Calculated properties

Compound & Symmetry & Case & Functional & Remark & Calculated band gap [eV] & experimental value \\
\hline
ScPt₂Zn intermetallic & I4/mmm & -2.25% uniaxial strain along [100], other dimensions held & HISS & - & 0.00 & - \\
m-LaNbO₄ & - & +2.4% biaxial strain in the (001) plane & DD-PBE0 & - & 6.36 & unstrained LaNbO4 (monoclinic fergusonite, C2/c): band gap = 4.35 eV (powder, UV-vis diffuse reflectance) \\
strontium cadmium copper oxide SrCdCu₄O₆ & Pmm2 & +1.2% biaxial strain in the (001) plane & rMS-RPBEl & - & 0.00 & - \\
MgIr₂Ga intermetallic & P4/mmm & +1.5% biaxial strain in the (100) plane & r²SCAN & - & 0.00 & - \\
Rb2TlInTe2 & Pm & - & HSE & - & 1.49 & - \\
Ag₂B₂S₂SeTe & C2 & +3.6% biaxial strain in the (001) plane & RS-DDH & - & 2.02 & - \\
Cu3In & I4/mmm & - & GGA-PBEsol & - & 0.00 & - \\
AgBC₄N₄ & P4̄3m & - & mTASK & - & 5.20 & - \\
Zr₂Al intermetallic & I4/mcm & - & WC & - & 0.00 & Zr2Al (phase not stated): band gap = 0 eV (metallic, no gap) \\
TaVGa2 & Pm & - & HSE & - & 0.00 & - \\
B₄CCl₆O & R3m & - & RS-DDH & - & 7.00 & - \\
Sc2ZrIn & Pmmm & - & DFT-LDA & - & 0.00 & - \\
CaSSbY & R3m & - & HSE & doubtful & 0.20 & - \\
Pb₆S₅Te & C2/m & - & M05-2X & - & 2.99 & - \\
strontium aluminum arsenide Sr₃Al₂As₄ & C2/m & - & HSE & - & 0.79 & - \\
GeS₂Se₂Sn & Pm & on the lattice of HfSnS2Se2 & rVV10 & doubtful: the gap is so narrow that the bands may be crossed or inverted & 0.13 & - \\
OP₂Zr₂ & C2/m & -3% biaxial strain in the (100) plane & r²SCAN & - & 0.00 & - \\
vacancy-ordered double perovskite Br₆K₂Ru & - & - & PBEsol+SOC & - & 0.00 & - \\
ordered In₀.₅Al₀.₅N & P3m1 & at 2.5 GPa & ωB97X & - & 7.06 & In0.5Al0.5N (alloy, wurtzite, P63mc): optical gap = 2.56 eV (film, sputtered on sapphire, degenerate n-type 10^20-10^21 cm-3, Burstein-Moss shifted) \\
TiW2NbC2 & Pm & on the lattice of TiTa2NbC2 & HSE & - & 0.00 & - \\
B₃In₂N₅ & I4̄m2 & - & r²SCAN & - & 0.90 & - \\
potassium sodium nitride K₂NaN₉ & C2/m & - & evGW0@r2SCAN & - & 7.45 & - \\
Ti3InB4 & Pmmm & - & vdW-DF-cx & - & 0.00 & - \\
lanthanum iridium germanide La₂Ir₃Ge & R3̄m & - & HSE & - & 0.00 & - \\